SnRhSbO6 (space group P42nm); HSE; computed E_gap 2.65 eV
Li9CrN5 (space group P-1); r²SCAN; computed E_gap 1.37 eV
BaHg2F8 (space group I422); HSE; computed E_gap 2.35 eV
Ti2PuNa3S6 (space group C2/m); HSE; computed E_gap 0.96 eV
UCuI6 (space group C2); HSE; computed E_gap 1.38 eV
RbSnSeS2 (space group P-1); HSE; computed E_gap 2.07 eV
NbLiO3 (space group R3m); HSE; computed E_gap 4.22 eV; vs experiment: NbLiO3 (R3c): optical gap = 3.8 eV (single crystal, onset of fundamental absorption, approximate)
C20H15NO3 (space group P-1); HSE; computed E_gap 2.74 eV
MgP2 (space group Pna21); HSE; computed E_gap 2.05 eV
OsLuH5 (space group Cmcm); HSE; computed E_gap 2.60 eV
BaCrF4 (space group C2/m); HSE; computed E_gap 4.27 eV
C14H17NO2 (space group P21); HSE; computed E_gap 5.55 eV
PdHgTeO6 (space group P-31c); HSE; computed E_gap 2.85 eV
Sr3AlN3 (space group P63/m); r²SCAN; computed E_gap 0.82 eV
Ga3In4CuBa2 (space group P-4m2); r²SCAN; computed E_gap 0.00 eV
RhSc2Y2 (space group C2/c); r²SCAN; computed E_gap 0.00 eV
CsK2Ag3Sb2 (space group R-3m); r²SCAN+rVV10; computed E_gap 1.27 eV
CuCa (space group P63/mmc); r²SCAN+rVV10; computed E_gap 0.00 eV
MoV4Ta (space group F-43m); r²SCAN; computed E_gap 0.00 eV
SnPbCa4 (space group P4/mmm); r²SCAN; computed E_gap 0.80 eV
GaCu2GdSr2O7 (space group Ima2); r²SCAN; computed E_gap 0.46 eV
Pd3Ca2O8 (space group C2/m); HSE; computed E_gap 2.82 eV
C2H6CoO6 (space group P21/c); HSE; computed E_gap 4.71 eV
InTe2 (space group C2/m); HSE; computed E_gap 0.09 eV
Ga3Au2Ca (space group C2/m); r²SCAN; computed E_gap 0.00 eV
MnSn3Te4 (space group Cmmm); HSE; computed E_gap 0.00 eV
NaTiGeP3O12 (space group R-3); HSE; computed E_gap 4.92 eV
NbO2F (space group Cc); HSE; computed E_gap 3.80 eV; vs experiment: NbO2F (alloy, Pm-3m): band gap = 3.29 eV (UV-vis diffuse reflectance)
AlZrHf2 (space group P4/mmm); r²SCAN; computed E_gap 0.00 eV
LaH2Br (space group R-3m); HSE; computed E_gap 3.16 eV
HgNa2F4 (space group I41/amd); HSE; computed E_gap 4.11 eV
AgSbS3 (space group R-3); HSE; computed E_gap 0.98 eV